r2SCAN gives Ir2K2Te3Se (Cm, monoclinic) a calculated band gap of 1.12 eV.
HSEsol gives a (001) thin film of NaSbS2 (thickness ≈ 11 Å, Tl substituted for the outermost Na) a calculated band gap of 0.64 eV.
rev-vdW-DF2 predicts that AlZrHf (P63/mmc, hexagonal) has a calculated band gap of 0.00 eV.
r2SCAN+D3(BJ) gives a free-standing 2D crystal of PtS2 (P63mc, hexagonal) (2 monolayers) a calculated band gap of 1.36 eV. In the lab, PtS2 (P-3m1) shows an optical gap of 1.6 eV (nanostructure, 1 layer).
HSE06 predicts that the (1 0 1) surface plane of Pt5V4Nb (P4/mmm, tetragonal) (10.7 Å thick) has a calculated band gap of 0.00 eV.
HSE06 gives a (100) thin film of Ni2Ca2Ge (thickness ≈ 9 Å, indices referred to the ordered cell, Sr substituted for the outermost Ca) a calculated band gap of 0.00 eV.
HSE06 gives the (11-20) surface plane of Cd2Mg2KAs3 (R-3m, rhombohedral) (4.4 Å thick) a calculated band gap of 1.94 eV.
HSE06 gives KRb7H2Cl2Br4 (Cm, monoclinic) a calculated band gap of 4.53 eV.
r2SCAN predicts that CdCu2SiSe3Te (Cm, monoclinic) has a calculated band gap of 0.70 eV.
HSE06 gives the (1 1 0) surface plane of ZnPdRhY (F-43m, cubic) (4.5 Å thick) a calculated band gap of 0.00 eV.
PBEsol predicts that InHf4C2Sb (P-6m2, hexagonal) has a calculated band gap of 0.00 eV.
HSE06 predicts that the (11-20) surface plane of CuMgAs (P63mc, hexagonal) (8.2 Å thick) has a calculated band gap of 0.30 eV.
vdW-DF-cx predicts that Ti3Se5Te (P31m, trigonal) has a calculated band gap of 0.00 eV.
HSE06 predicts that the (101) surface of Rb2TeCl2Br4 (I4/m) (18.3 Å film) has a calculated band gap of 3.02 eV.
HSE03 predicts that a (110) film of MnBiO4 (about 8 Å thick (on the ordered crystal's own axes), with S for the outermost O) has a calculated band gap of 0.00 eV.
HSE06 predicts that Zn3MgCd2S6 (Pm, monoclinic) has a calculated band gap of 2.87 eV.